Calculated properties

[PBE+D3(BJ)] rhombohedral AsSbSTe2 in R3m, at 3 gigapascals: cell volume per atom = 25.0 Å^3/atom
[GFN1-xTB (tight binding)] trigonal zirconium(IV) selenide in P-3m1, at 2 gigapascals (remark: doubtful: it relaxed to a cell whose proportions differ from the given one's by over 8%): cell volume per atom = 23.4 Å^3/atom
[DFT (PBEsol)] hexagonal cadmium(II) telluride: cell volume per atom = 34.2 Å^3/atom; vs measured: CdTe (F-43m): volume = 34.01 Å³/atom (diffraction)
[CHGNet 0.3.0 (machine-learned potential)] trigonal CsYMoWO8 in P3m1: cell volume per atom = 22.8 Å^3/atom
[r2SCAN meta-GGA] Zn2SSe in P3m1, -0.5% biaxial strain in the (0001) plane: cell volume per atom = 21.0 Å^3/atom
[r2SCAN meta-GGA] orthorhombic Ge2CO6 in C222, at 2.5 gigapascals: cell volume per atom = 12.7 Å^3/atom
[PBE+D3(BJ)] monoclinic PbSn9 in C2, at 1 gigapascals: cell volume per atom = 27.9 Å^3/atom
[DFT (PBE)] pyrochlore lead pyrotantalate in Fd-3m: cell volume per atom = 14.4 Å^3/atom
[DFT (PBEsol)] tetragonal Cs6CoZnCl10 in I-42m, at 1.5 gigapascals: cell volume per atom = 30.4 Å^3/atom
[r2SCAN meta-GGA] TaNb4N5 in P-6m2, -2.4% biaxial strain in the (11-20) plane: cell volume per atom = 10.5 Å^3/atom
[PBE+U] monoclinic Na3Mn2SbO6 in C2/m: cell volume per atom = 12.2 Å^3/atom; vs measured: volume = 11.72 Å³/atom (298 K, diffraction)
[PET-MAD-S 1.6 (machine-learned potential)] rhombohedral GaSc3O6 in R3: cell volume per atom = 11.2 Å^3/atom
[WC] monoclinic CdZn3Te4 in Cm, -2.25% (001) biaxial strain: cell volume per atom = 29.5 Å^3/atom
[MACE-MPA-0 (machine-learned potential)] CoNiGeSi in Pm, -1% uniaxial strain along [001]: cell volume per atom = 12.6 Å^3/atom
[rigid-ion Morse (force field)] monoclinic SnSiO4 in C2, -3% (001) biaxial strain (remark: doubtful: it relaxed to a cell whose proportions differ from the given one's by over 8%): cell volume per atom = 20.2 Å^3/atom
[DFT (PBEsol)] cubic potassium triiodomercurate(II) in Pm-3m: cell volume per atom = 40.9 Å^3/atom; vs measured: KHgI3 (Pna21): volume = 46.80 Å³/atom (diffraction)
[DFT (PBE)] tetragonal Cu2SiO4 in I4_1/amd: cell volume per atom = 11.5 Å^3/atom
[PET-OMat-S (machine-learned potential)] orthorhombic TaIrV in Pnma: cell volume per atom = 15.9 Å^3/atom
[r2SCAN meta-GGA] WC-type niobium(III) nitride, at 3 gigapascals: cell volume per atom = 10.8 Å^3/atom; vs measured: NbN (P-6m2) at ambient pressure: volume = 10.44 Å³/atom (diffraction)
[DFT (PBE)] alpha-beryllium monoxide: cell volume per atom = 7.0 Å^3/atom; vs measured: volume = 6.90 Å³/atom (diffraction)
[DFT (PBE)] rock-salt lead monosulfide, at 8 gigapascals: cell volume per atom = 24.0 Å^3/atom; vs measured: PbS (Fm-3m) at ambient pressure: volume = 25.86 Å³/atom (120 K, diffraction)
[PET-OMat-S (machine-learned potential)] 4H-carborundum, +1.5% (0001) biaxial strain: cell volume per atom = 10.8 Å^3/atom; vs measured: unstrained SiC (24-layer polytype, R3m): volume = 10.37 Å³/atom (diffraction)
[DFT (PBEsol)] hexagonal KNbSe2 in P6_3/mmc, -1% (0001) biaxial strain: cell volume per atom = 21.8 Å^3/atom; vs measured: unstrained KNbSe2 (P63/mmc): volume = 22.34 Å³/atom (diffraction)
[SevenNet-l3i5 (machine-learned potential)] perovskite-type Mn4C in Pm-3m, -2% (111) biaxial strain: cell volume per atom = 10.4 Å^3/atom